compound; space group; functional; remark; net moment [μB per atom]; lab value
Cl6 Cs2 Na1 Sm1; Fm-3m; r2SCAN+rVV10; 4f moments left out; 0.0; -
manganese disulfide; Pa-3; GGA-PBE; -; 0.3; -
Al1 Cs2 K1 P2; Ibam; r²SCAN; -; 0.0; -
Au2HfCl4F2; Fmmm; r2SCAN+rVV10; -; 0.0; -
Al3 B2 Ni1 Sc3; P-62m; r²SCAN; -; 0.0; -
tin selenohypodiphosphate; P21/c; r2SCAN+rVV10; -; 0.0; -
As2 Cu1 F2 Fe1 Sr2; Pccm; r²SCAN; -; 0.0; -
Cu1 Ga3 Hf3 Ni2; P-62m; r²SCAN; -; 0.0; -
Li2 N1 Ni1; P6/mmm; GGA-PBEsol; -; 0.0; -
Nd1 Os4 Sb12; Im-3; r²SCAN; 4f moments left out; 0.0; saturation moment per atom = 0.1018 μB (filled skutterudite, LaFe4P12-type, single crystal, Faraday magnetometer)
CuNiCl3; Cmc21; r2SCAN+U; -; 0.0; -
WPt3; I4/mmm; r²SCAN; -; 0.0; -